compound & space group & case & functional & formation energy [eV per atom] & observed \\
\hline
monoclinic ClH$_2$LaSe$_2$ & P2$_1$/m & - & r2SCAN & -1.29 & - \\
orthorhombic B$_2$OS$_2$ & Cmcm & - & r2SCAN+rVV10 & -1.07 & - \\
monoclinic BiOS$_2$Sb & P2$_1$/m & - & r2SCAN+rVV10 & -0.74 & - \\
La4Pt2Au & I-42d & - & r2SCAN & -0.98 & - \\
orthorhombic GeInKTe$_4$ & I222 & - & r2SCAN+rVV10 & -0.51 & - \\
SrPd2H3 & Immm & no spin & r2SCAN & -0.47 & - \\
hexagonal Na$_3$Ra & P6$_3$/mmc & - & r2SCAN & 0.04 & - \\
hexagonal CuHfSn & P6$_3$mc & - & r2SCAN & -0.29 & - \\
tetragonal FeP$_2$Ti$_2$ & I-42d & - & PBE & -0.94 & - \\
In2TeSe2 & R3m & - & r2SCAN+rVV10 & -0.54 & - \\
orthorhombic Li$_2$O$_4$S & Fddd & - & PBEsol & -1.94 & Li2O4S (β, P21/c): formation enthalpy -343.33 kcal/mol, or -2.1269 eV/atom \\
rhombohedral Ac$_2$MgO$_6$Zr & R-3 & - & r2SCAN & -3.59 & - \\
Li3Be2I7 & C2 & - & r2SCAN+rVV10 & -0.98 & - \\
Ba2YbNbO6 & Fm-3m & - & r2SCAN & -3.30 & - \\
GaSbH2Cl2 & Imm2 & - & r2SCAN+D4 & -0.52 & - \\
Mg6SbP2 & Immm & - & r2SCAN & -0.30 & - \\
orthorhombic BC$_2$V$_3$ & Cmcm & - & r2SCAN & -0.67 & - \\
tetragonal AgBrCl$_4$ & I4/mcm & - & r2SCAN+rVV10 & -0.26 & - \\
LaMgCd2 & Fm-3m & - & r2SCAN & -0.38 & - \\
tetragonal IrNSr & P4$_2$/mmc & - & r2SCAN+D3 & -0.74 & - \\
SrPtN & P4/mmm & - & PBE & -0.67 & - \\
γ-O$_2$Te & - & - & HSE06 & -0.94 & O2Te (P41212): formation enthalpy -77.1 kcal/mol (298 K) \\
AgBiCdSe3 & C2/m & - & r2SCAN+rVV10 & -0.44 & - \\
HgCdPb3 & I4mm & - & r2SCAN & 0.02 & - \\
γ-AlHO$_2$ & Cmc2$_1$ & - & r2SCAN+rVV10 & -2.54 & formation enthalpy -995.3 kJ/mol (powder, high-temperature oxide-melt calorimetry) \\
CaPtGe & I41md & - & PBEsol & -0.87 & - \\
hexagonal Be$_3$O$_{24}$Si$_9$Y$_2$ & P6/m & - & r2SCAN & -3.14 & - \\
Cs2HgTiF6 & Fm-3m & - & r2SCAN+rVV10 & -3.13 & - \\
rhombohedral Mg$_2$O$_6$ScTa & R32 & - & r2SCAN+rVV10 & -3.28 & - \\
rhombohedral Be$_2$CoNi$_2$Si$_2$ & R-3m & - & r2SCAN & -0.46 & - \\
orthorhombic AgSr & Cmcm & - & r2SCAN & -0.29 & - \\
tetragonal Cu$_2$ZnZr$_2$ & P4/mbm & - & PBEsol & -0.18 & - \\